{"compound": "TaCo₂Ni", "space_group": "No. 123", "system": "fixed TaRh₂Ni cell", "method": "PET-OMat-S (machine-learned potential)", "lowest optical phonon frequency at Γ (imaginary shown as negative) [cm-1]": 101.5}
{"compound": "LuRh3B2", "space_group": "P6/mmm", "method": "GGA-PBEsol", "lowest optical phonon frequency at Γ (imaginary shown as negative) [cm-1]": 69.69, "phonon-limited basal-plane resistivity at 300 K [μΩ cm]": 83.69, "phonon contribution to the c-axis resistivity at 300 K [μΩ cm]": 13.67, "λ": 0.727, "electron mean free path (EMFP) at 300 K [nm]": 4.971}
{"compound": "Li₃PO₄", "space_group": "No. 121", "method": "GGA-PBEsol", "lowest optical phonon frequency at Γ (imaginary shown as negative) [cm-1]": 240.2, "average ε_∞": 2.589, "long-wavelength refractive index n_∞ averaged over polarisation directions": 1.609, "Δn (n_e − n_o)": 0.006, "observed": "Li3PO4 (Pmn21): refractive index 1.55 (at 589 nm, least principal value, optical mineralogy)"}
{"compound": "BaHfP2O8", "space_group": "C2/m", "method": "GGA-PBEsol", "lowest optical phonon frequency at Γ (imaginary shown as negative) [cm-1]": 27.89, "average ε_∞": 3.036, "long-wavelength refractive index n_∞ averaged over polarisation directions": 1.742}